Computed values

Task: estimate the DFT-PBEsol result for cubic BAs (space group #216) (+3% strain applied along the [111] axis).
Answer: isotropic Poisson ratio (VRH) 0.130, longitudinal sound velocity vl (polycrystalline) 7.548 km/s, vt (polycrystal) 4.921 km/s and elastic Debye temperature θD 668.3 K
When unstrained BAs (F-43m) is measured, the Debye temperature is 668 K (single crystal, calorimetric, low-temperature heat capacity). When unstrained BAs (cubic, F-43m) is measured, the Poisson's ratio is 0.22.

Q: What does DFT-r2SCAN give for antiperovskite La3AlN (space group Pm-3m)?
A: The isotropic Poisson ratio (VRH) is 0.230, the longitudinal sound velocity vl (polycrystalline) is 4.756 km/s, the vt (polycrystal) is 2.816 km/s and the elastic Debye temperature θD is 311.4 K.

Task: estimate the DFT-PBEsol result for B1 SrSe.
Answer: isotropic Poisson ratio (VRH) 0.235, longitudinal sound velocity vl (polycrystalline) 4.262 km/s, vt (polycrystal) 2.508 km/s and elastic Debye temperature θD 267.1 K

Task: estimate the DFT-PBEsol result for MgO (space group Fm-3m).
Answer: isotropic Poisson ratio (VRH) 0.186, longitudinal sound velocity vl (polycrystalline) 9.526 km/s, vt (polycrystal) 5.914 km/s and elastic Debye temperature θD 920.8 K
Measurements on it find a Poisson's ratio of 0.18 (cubic), a longitudinal speed of sound of 9.71 km/s (Voigt-Reuss-Hill average of measured elastic constants), a transverse speed of sound of 6.05 km/s (Voigt-Reuss-Hill average of measured elastic constants) and a Debye temperature of 940 K (periclase, approximate value).

Task: estimate the DFT-PBEsol result for diamond-cubic Ge (space group Fd-3m).
Answer: isotropic Poisson ratio (VRH) 0.213, Vickers hardness (empirical model) 7.259 GPa, longitudinal sound velocity vl (polycrystalline) 4.995 km/s, vt (polycrystal) 3.015 km/s and elastic Debye temperature θD 349.9 K
In experiments on Ge (Fd-3m), the Poisson's ratio is 0.27 (diamond, 300 K), the Vickers hardness is 780 kgf/mm² (diamond), the longitudinal speed of sound is 5.41 km/s, the transverse speed of sound is 3.26 km/s and the Debye temperature is 370 K (diamond, 0 K).

Q: What does PET-OMAD-S (machine-learned potential) give for rock-salt KBr (space group Fm-3m)?
A: The isotropic Poisson ratio (VRH) is 0.276, the longitudinal sound velocity vl (polycrystalline) is 3.001 km/s, the vt (polycrystal) is 1.670 km/s and the elastic Debye temperature θD is 169.1 K.
When it is measured, the Poisson's ratio is 0.3 (rocksalt), the longitudinal speed of sound is 3.075 km/s (isotropic speed), the transverse speed of sound is 1.695 km/s (isotropic speed) and the Debye temperature is 171 K (calorimetric).

Q: What does DFT (LDA) give for ScPt2 (space group Fd-3m)?
A: The isotropic Poisson ratio (VRH) is 0.303, the longitudinal sound velocity vl (polycrystalline) is 4.920 km/s, the vt (polycrystal) is 2.616 km/s and the elastic Debye temperature θD is 340.8 K.

Q: What does PET-OMAD-S (machine-learned potential) give for fluorite-type SrCl2 (space group #225)?
A: The isotropic Poisson ratio (VRH) is 0.325, the longitudinal sound velocity vl (polycrystalline) is 4.183 km/s, the vt (polycrystal) is 2.131 km/s and the elastic Debye temperature θD is 235.6 K.
In the lab, it shows a Poisson's ratio of 0.327 (fluorite, single crystal, 298 K, isotropic Hill average from single-crystal elastic constants, Brillouin scattering), a longitudinal speed of sound of 4.3 km/s (195 K, orientational average), a transverse speed of sound of 2.173 km/s (fluorite, 298 K, isotropic Hill average from single-crystal constants, Brillouin scattering elastic constants) and a Debye temperature of 224 K (fluorite, calorimetric, from low-temperature specific heat).

Q: What does DFT-PBEsol give for diamond cubic Si?
A: The isotropic Poisson ratio (VRH) is 0.231, the Vickers hardness (empirical model) is 9.304 GPa, the longitudinal sound velocity vl (polycrystalline) is 8.696 km/s, the vt (polycrystal) is 5.145 km/s and the elastic Debye temperature θD is 624.7 K.
Experiment gives it a Poisson's ratio of 0.23 (polycrystal), a Knoop hardness of 1150 kgf/mm², or 11.28 GPa (diamond, 300 K), a longitudinal speed of sound of 8.43 km/s (approximate), a transverse speed of sound of 5.34 km/s and a Debye temperature of 625 K (approximate value).

Task: estimate the DFT-PBEsol result for zinc-blende ZnSe (at p = 3 GPa).
Answer: isotropic Poisson ratio (VRH) 0.340, longitudinal sound velocity vl (polycrystalline) 4.573 km/s, vt (polycrystal) 2.254 km/s and elastic Debye temperature θD 271.4 K
Measurements on ZnSe (F-43m) at ambient pressure find a Poisson's ratio of 0.28 (polycrystal, CVD), a longitudinal speed of sound of 4.37 km/s, a transverse speed of sound of 2.46 km/s and a Debye temperature of 273 K (from elastic constants, from measured elastic constants).

Q: What does DFT-PBEsol give for antifluorite Li2Se (space group #225) (-1.6% strain applied along the [001] axis)?
A: The isotropic Poisson ratio (VRH) is 0.201, the longitudinal sound velocity vl (polycrystalline) is 4.959 km/s, the vt (polycrystal) is 3.034 km/s and the elastic Debye temperature θD is 385.2 K.

Q: What does DFT (LDA) give for cubic BaCl2 (space group Fm-3m)?
A: The isotropic Poisson ratio (VRH) is 0.344, the longitudinal sound velocity vl (polycrystalline) is 3.889 km/s, the vt (polycrystal) is 1.899 km/s and the elastic Debye temperature θD is 203.2 K.

Task: estimate the optB88-vdW result for rock-salt TiC (space group #225).
Answer: isotropic Poisson ratio (VRH) 0.214, longitudinal sound velocity vl (polycrystalline) 10.07 km/s, vt (polycrystal) 6.077 km/s and elastic Debye temperature θD 922.2 K
In the lab, it shows a Poisson's ratio of 0.19, a longitudinal speed of sound of 10.03 km/s (298 K), a transverse speed of sound of 6.1 km/s (ceramic, 96% dense, pulse-echo ultrasonic) and a Debye temperature of 929 K (300 K).

Task: estimate the DFT-PBE result for rock-salt SrS.
Answer: isotropic Poisson ratio (VRH) 0.228, longitudinal sound velocity vl (polycrystalline) 5.065 km/s, vt (polycrystal) 3.008 km/s and elastic Debye temperature θD 327.5 K

Task: estimate the DFT-PBEsol result for zinc-blende CdTe.
Answer: isotropic Poisson ratio (VRH) 0.347, longitudinal sound velocity vl (polycrystalline) 3.213 km/s, vt (polycrystal) 1.554 km/s and elastic Debye temperature θD 160.2 K
When it is measured, the Poisson's ratio is 0.4, the longitudinal speed of sound is 3.35 km/s (zincblende), the transverse speed of sound is 1.7 km/s (zincblende, 300 K) and the Debye temperature is 161 K (calorimetric, low-temperature heat capacity).

Q: What does DFT-PBE give for rock-salt ZnO (space group #225)?
A: The isotropic Poisson ratio (VRH) is 0.342, the longitudinal sound velocity vl (polycrystalline) is 6.067 km/s, the vt (polycrystal) is 2.973 km/s and the elastic Debye temperature θD is 458.3 K.
Measurements on ZnO (P63mc) find a longitudinal speed of sound of 6.4 km/s (300 K) and a transverse speed of sound of 2.86 km/s (298 K). Measurements on ZnO (wurtzite, P63mc) find a Poisson's ratio of 0.353 (single crystal, 298 K, Hill average from single-crystal constants, ultrasonic pulse) and a Debye temperature of 416 K (extrapolated to 0 K).

Task: estimate the DFT-PBEsol result for zinc-blende SiC (+3% equibiaxial strain in (110)).
Answer: isotropic Poisson ratio (VRH) 0.131, longitudinal sound velocity vl (polycrystalline) 11.63 km/s, vt (polycrystal) 7.577 km/s and elastic Debye temperature θD 1116 K
Measurements on unstrained SiC (3C, F-43m) find a Debye temperature of 1200 K (300 K). Measurements on unstrained SiC (cubic, F-43m) find a longitudinal speed of sound of 11.2 km/s. Measurements on unstrained SiC (phase not stated) find a transverse speed of sound of 7.27 km/s. Measurements on unstrained SiC (β, cubic, F-43m) find a Poisson's ratio of 0.16 (polycrystal, chemical vapor deposited).

Q: What does PET-OMAD-S (machine-learned potential) give for cubic YCu (space group #221)?
A: The isotropic Poisson ratio (VRH) is 0.299, the longitudinal sound velocity vl (polycrystalline) is 4.312 km/s, the vt (polycrystal) is 2.311 km/s and the elastic Debye temperature θD is 282.7 K.
When it is measured, the Poisson's ratio is 0.3 (from measured elastic constants). When YCu (Pnma) is measured, the Debye temperature is 260 K (calorimetric, calorimetry 2-80 K).

Q: What does DFT-PBEsol give for MgCu2 (space group Fd-3m)?
A: The isotropic Poisson ratio (VRH) is 0.297, the longitudinal sound velocity vl (polycrystalline) is 5.326 km/s, the vt (polycrystal) is 2.861 km/s and the elastic Debye temperature θD is 395.1 K.
When it is measured, the Debye temperature is 332 K (C15).

Task: estimate the DFT (LDA) result for zinc-blende AlAs.
Answer: isotropic Poisson ratio (VRH) 0.271, Vickers hardness (empirical model) 6.155 GPa, longitudinal sound velocity vl (polycrystalline) 5.870 km/s, vt (polycrystal) 3.291 km/s and elastic Debye temperature θD 386.4 K
When it is measured, the Poisson's ratio is 0.3 (zincblende), the Knoop hardness is 5 GPa, the longitudinal speed of sound is 5.7 km/s (approximate, derived from GaAs/AlAs superlattice line frequencies with elastic model, along growth axis, Raman folded acoustic phonons) and the Debye temperature is 417 K (sphalerite).

Task: estimate the PET-OMAD-S (machine-learned potential) result for NiSi2 (space group Fm-3m).
Answer: isotropic Poisson ratio (VRH) 0.356, longitudinal sound velocity vl (polycrystalline) 6.748 km/s, vt (polycrystal) 3.186 km/s and elastic Debye temperature θD 453.1 K

Q: What does DFT-PBEsol give for cubic CaF2 (space group #225) (at p = 8 GPa)?
A: The isotropic Poisson ratio (VRH) is 0.323, the longitudinal sound velocity vl (polycrystalline) is 7.291 km/s, the vt (polycrystal) is 3.730 km/s and the elastic Debye temperature θD is 539.4 K.
When CaF2 (Fm-3m) at ambient pressure is measured, the Debye temperature is 474 K (representative value). When CaF2 (fluorite, Fm-3m) at ambient pressure is measured, the Poisson's ratio is 0.29 (isotropic polycrystal average), the longitudinal speed of sound is 6.667 km/s (298 K, Hill average of single-crystal constants, pulse ultrasonic) and the transverse speed of sound is 3.66 km/s (polycrystal).

Q: What does DFT-PBEsol give for B2 IrAl (space group #221) (at p = 10 GPa)?
A: The isotropic Poisson ratio (VRH) is 0.322, the longitudinal sound velocity vl (polycrystalline) is 5.662 km/s, the vt (polycrystal) is 2.899 km/s and the elastic Debye temperature θD is 412.3 K.

Task: estimate the DFT-PBEsol result for LuNi2 Laves phase (space group #227).
Answer: isotropic Poisson ratio (VRH) 0.318, longitudinal sound velocity vl (polycrystalline) 4.430 km/s, vt (polycrystal) 2.289 km/s and elastic Debye temperature θD 315.7 K
Measurements on LuNi2 (F-43m) find a Debye temperature of 278 K (polycrystal, calorimetric, Cp/T against T² below 4 K).